PBE+D3(BJ) gives PbHfCSn (Pmm2) a heat of formation of 0.4 eV per atom.
PBE+D3(BJ) gives SnReS2Se2 (P3m1) ((0001) plane strained biaxially by -3%) an atomic volume of 20 Å^3/atom.
PBEsol gives SnCd2S3 (I4/mmm) a heat of formation of -0.5 eV per atom.
PBE predicts that Ba2ZrTiO6 (Fm-3m) has a calculated band gap of 2.4 eV. Measurements on Ba2ZrTiO6 (alloy, Pm-3m) find a band gap of 3.3 eV (diffuse reflectance).
HSE06@PBE predicts that 2H-WSSe ((0001) plane strained biaxially by +2%) has a calculated Eg^dir of 1.859 eV. When WSSe (alloy, P63/mmc) is measured, the optical gap is 1.77 eV (1 layer, micro-photoluminescence peak).
MACE-MPA-0 (machine-learned potential) gives Ta5NbN3 (Cm) (remark: without LO-TO splitting) an ω_max(Γ) of 576 cm-1.
PBE predicts that LiBe2SiGe (P4/nmm) ((001) plane strained biaxially by -1%) has a strain along the (001) plane normal of 0.321 %.
PBE predicts that AlAg (P4/nmm) (on the lattice of AlCu) has a DOS within ~0.2 eV of EF of 0.193 states/eV per atom and a Fermi velocity averaged over the Fermi surface of 10.26 10⁵ m/s.
rev-vdW-DF2 gives ordered W0.5Mo0.5S0.5Te1.5 (P3m1) an atomic volume of 23 Å^3/atom.
PBEsol predicts that ordered Si0.5Ge0.125Sn0.375 (Cm) (under uniaxial strain of +2% in the [100] direction, other dimensions fixed) has a DOS within ~0.2 eV of EF of 0.040 states/eV per atom, an E(ε) − E(0) of 3.657 meV/atom and a σ_uniaxial (tensile > 0) of 2.337 GPa.
PBE+U gives Na3V3CrO8 (C2/m) an atomic volume of 11 Å^3/atom.
PBEsol gives half-Heusler LuNiBi (under biaxial strain of -1.5% in the (001) plane, other dimensions fixed) an E(ε) − E(0) of 8.023 meV/atom and a mean biaxial stress (tension positive) of -3.897 GPa.